Computed values

formula & space group & case & theory & remark & result & experiment \\
\hline
cubic LaFeF₆ & #225 & +1.6% biaxial strain in the (110) plane & CAM-B3LYP & - & maximum local spin moment 4.292 μ_B; strain energy E_s 3.705 meV per atom; average in-plane stress (tensile positive) 1.866 GPa & - \\
1T-Gd₂CCl₂ & - & - & r2SCAN+SOC & - & maximum local spin moment 6.752 μ_B; magnitude of the largest atomic orbital magnetic moment 0.006 μ_B & - \\
CaPr2S3 & P-3m1 & - & HSE03 & - & maximum local spin moment 2.012 μ_B & - \\
hexagonal CoPd₅ & #189 & - & DFT-r2SCAN & - & maximum local spin moment 2.423 μ_B & - \\
wolframite-type nickel molybdate & #13 & +1% biaxial strain in the (010) plane & r2SCAN+rVV10 & not the ground state & maximum local spin moment 1.675 μ_B & unstrained NiMoO4 (C2/m): ordered moment 1.62 μB (for Ni, 1.5 K, neutron powder diffraction) \\
orthorhombic copper germanate & #51 & -0.5% uniaxial strain along [010] & LDA+U & not the ground state & maximum local spin moment 0.727 μ_B & - \\
CrF3 & R-3c & - & DFT-PBEsol & - & maximum local spin moment 2.521 μ_B & ordered moment 3 μB (rhombohedral VF3 type, for Cr, neutron diffraction) \\
NaCoF6 & R-3 & - & BLYP+SOC & - & maximum local spin moment 1.269 μ_B; magnitude of the largest atomic orbital magnetic moment 0.160 μ_B & - \\